Simulation summary

Q: What does DFT (PBEsol) give for hcp Co (remark: without LO-TO splitting)?
A: The maximum zone-center phonon frequency (no LO-TO splitting) is 270 cm^-1.

Q: What does rigid-ion Morse (force field) give for tetragonal ordered Ba₀.₅Ca₀.₅ZrO₃ (space group P4/mmm, no. 123)?
A: The average volume per atom is 14.4 A^3/atom.

Task: estimate the SevenNet-0+D3(BJ) (machine-learned potential) result for MgCd2ZnS4 (space group P3m1).
Answer: bulk modulus 61 GPa

Q: What does DFT (PBE) give for Ba3Ti2SnO9 (space group Cmmm)?
A: The average volume per atom is 13.6 A^3/atom.

Q: What does DFT (PBEsol) give for orthorhombic As4 Hf1 Ir3 Rh3 (space group Amm2, no. 38) (+1% biaxial strain in the (100) plane)?
A: The DOS near EF (about ±0.4 eV) is 0.510 states/eV per atom.

Task: estimate the DFT (PBEsol) result for S (space group Pmma).
Answer: average volume per atom 18.4 A^3/atom
Experiment gives S (Fddd) a volume of 25.52 Å³/atom (diffraction).

Q: What does RPBE give for rhombohedral C2 Nb1 Zr1 (space group R3̄m, no. 166)?
A: The DOS near EF (about ±0.2 eV) is 0.322 states/eV per atom and the avg. Fermi velocity vF is 6.243 10⁵ m/s.

Task: estimate the rev-vdW-DF2 result for monoclinic ordered W₀.₅Mo₀.₅SeTe (space group Cm, no. 8) (+2.4% uniaxial strain along [010]).
Answer: a-axis lattice constant 27.92 Å, b lattice parameter 3.499 Å, c 5.870 Å, ρ 8.206 g cm⁻³, average nearest-neighbour interatomic distance 2.604 Å and smallest first-neighbour distance of molybdenum 2.537 Å